Calculated properties

| Formula | Space group | System | Theory | Remark | Result | experiment |
|---|---|---|---|---|---|---|
| Sr2TiRuO6 | P4/mmm, #123 | +3% biaxial strain in the (001) plane | DFT-PBE | - | strain normal to the (001) plane -1.541 % | - |
| ZrTa6C7 | R-3m, #166 | +1.5% biaxial strain in the (0001) plane, other dimensions held | PET-OMat-S (machine-learned potential) | - | energy relative to the unstrained cell 10.55 meV/atom; mean in-plane stress, positive in tension 9.583 GPa | - |
| SnGe | P63mc | - | DFT-r2SCAN | - | shear modulus (Hill average) 34.50 GPa; Young's modulus (Hill average) 85.68 GPa; energy relative to the P3m1 structure -44.53 meV/atom; Poisson's ratio (Hill average) 0.242; Vickers hardness (empirical estimate) 5.209 GPa; longitudinal speed of sound in a polycrystal 4.284 km/s | - |
| niobium disulphide | - | two-dimensional structure | GFN1-xTB (tight binding) | - | density of states at the Fermi level 1.796 states/eV per atom | - |
| zirconium orthosilicate | P2/c, #13 | - | DFT-PBE | - | density 4.409 g/cm³; mean distance to the nearest neighbour 1.824 Å; lattice constant a 5.317 Å; lattice constant b 5.379 Å; lattice constant c 5.431 Å; β of the conventional cell 117.3 ° | ZrSiO4 (α, I41/amd): density = 4.7 g/cm³ |
| LiCoF4 | P21/c, #14 | -3% uniaxial strain along [100] | DFT-r2SCAN | not the ground state | calculated band gap 1.11 eV | - |
| Ir2Pd2GeSi3 | Pm | - | DFT (LDA) | doubtful: it includes the strain energy of another functional's geometry | energy of formation -0.64 eV/atom | - |
| zirconium silicon sulfide | P4/nmm, #129 | +2.4% biaxial strain in the (001) plane, other dimensions held | DFT-PBEsol | without LO-TO splitting | top optical phonon 335 cm-1 | unstrained ZrSiS (tetragonal PbFCl-type, P4/nmm): highest zone-centre phonon = 347 cm⁻¹ (single crystal, 300 K, Raman spectroscopy) |
| NbFe3 | Fm-3m, #225 | on the lattice of NbW3 | DFT-r2SCAN | - | lowest optical phonon at the zone centre (negative if imaginary) 128.2 cm⁻¹ | - |
| normal spinel magnesium orthostannate | - | - | DFT-r2SCAN | - | volume 11.2 Å³/atom | - |
| wurtzite GaAs | P63mc | at 0.5 GPa | GFN1-xTB (tight binding) | - | volume 23.9 Å³/atom | GaAs (F-43m) at ambient pressure: volume = 22.59 Å³/atom (diffraction) |
| AuBiCl4 | Cmmm, #65 | - | PBE0@PBE | - | calculated smallest direct gap 2.730 eV | - |
| Ag4FeF7 | F-43m, #216 | - | DFT-r2SCAN | - | net moment 0.00 μB/atom | - |
| Ni3Si | Pm-3m | at 10 GPa | revPBE | - | volume 10.5 Å³/atom | - |
| LiAlPCl | R3m, #160 | on the lattice of LiAlPBr | DFT (LDA) | - | mean distance to the nearest neighbour 2.327 Å; mean distance from the Cl site to its 4 nearest neighbours 2.625 Å | - |
| Zn2SSe | P-4m2 | +1% biaxial strain in the (001) plane | DFT-PBE | - | hole mass (harmonic mean over directions) 0.285 m_e; energy relative to the unstrained cell 0.911 meV/atom; mean in-plane stress, positive in tension 0.789 GPa | - |
| Pb2SSe | R-3m, #166 | - | DFT-r2SCAN | - | calculated band gap 0.74 eV | PbS0.5Se0.5 (alloy, Fm-3m): band gap = 0.33 eV (300 K) |
| Cd2ZnSe3 | Imm2 | - | DFT-r2SCAN | - | calculated smallest direct gap 1.235 eV | Cd2ZnSe3 (alloy, P63mc): band gap = 1.99 eV (295 K, photoluminescence) |
| niobium diselenide | - | two-dimensional structure, +1.2% biaxial strain in its plane | GFN1-xTB (tight binding) | - | lowest optical phonon at the zone centre (negative if imaginary) 109.0 cm⁻¹ | - |
| rutile nickel(II) fluoride | P42/mnm, #136 | - | MACE-MPA-0 (machine-learned potential) | - | volume 11.3 Å³/atom | volume = 11.11 Å³/atom (diffraction) |
| Ta3Mo2CrN6 | P3m1, #156 | - | DFT-PBEsol | - | energy of formation -0.88 eV/atom | - |
| HfZrO4 | P21/c | - | DFT-PBEsol | - | energy relative to the P-4m2 structure 29.40 meV/atom | - |
| GeHf5N8 | Pm, #6 | - | MACE-MPA-0 (machine-learned potential) | - | shear modulus (Hill average) 42.76 GPa; Young's modulus (Hill average) 111.8 GPa; Poisson's ratio (Hill average) 0.308; longitudinal speed of sound in a polycrystal 4.291 km/s; transverse speed of sound in a polycrystal 2.261 km/s; elastic Debye temperature 303.4 K | - |
| In6Se7 | P21/m | +0.8% uniaxial strain along [010] | DFT-r2SCAN | - | longest distance from Se to its first shell of neighbours 3.154 Å; mean transverse strain -0.251 % | - |
| AgTlS | Pnma, #62 | - | r2SCAN+SOC | - | volume 24.2 Å³/atom | - |
| SnGeO4 | Cmmm, #65 | +4.5% uniaxial strain along [100], other dimensions held | DFT (LDA) | - | energy relative to the unstrained cell 27.02 meV/atom; uniaxial stress, positive in tension 17.38 GPa | - |
| ReMoS3Se | P3m1, #156 | - | DFT-PBEsol | - | density of states within about 0.2 eV of the Fermi level 0.401 states/eV per atom | - |
| tungsten disulphide | - | two-dimensional structure, -2% biaxial strain in its plane | DFT-PBEsol | - | lowest optical phonon at the zone centre (negative if imaginary) 298.8 cm⁻¹ | - |
| wurtzite gallium(III) nitride | - | -3% biaxial strain in the (11-20) plane | HSE06@PBE | - | calculated smallest direct gap 3.187 eV | unstrained GaN (2H, P63mc): band gap = 3.4 eV |
| Co3Al4 | C2/m, #12 | - | DFT-r2SCAN | - | density of states within about 0.2 eV of the Fermi level 0.842 states/eV per atom | - |
| stishovite (silicon dioxide) | - | - | DFT-PBE | - | calculated band gap 5.04 eV | optical gap = 8.75 eV (single crystal, 290 K, optical absorption threshold) |
| WVO4 | P21/c, #14 | -1.6% biaxial strain in the (010) plane | DFT-PBE | - | density of states within about 0.4 eV of the Fermi level 0.574 states/eV per atom; spin polarisation near the Fermi level 19.70 %; largest spin moment on one atom 1.671 μB; energy relative to the unstrained cell 3.589 meV/atom; mean in-plane stress, positive in tension -2.768 GPa | - |